Simulation summary

According to DFT-r2SCAN, LiCoSeCl (I212121) has a mean atomic volume of 21.8 Å^3/atom.

According to r2SCAN+rVV10, As2SO4F4 (P-4, #81) has an E_f of -1.75 eV per atom.

At the PBE against the same structure level, InNaF4 (I41/amd, #141) (compare: structure) shows an energy with respect to the lower-energy polymorph reported for the trial (PBE) of 34 meV/atom.

According to DFT-HSE06, cubic double perovskite TaBiBa2O6 has a calculated lowest direct bandgap of 3.71 eV, a theoretical density of 7.96 g/cm3 and an energy relative to the most stable decomposition products of 41 meV/atom. Measurements on TaBiBa2O6 (R-3) find a band gap of 3.2 eV (film, 40 nm, optical absorption).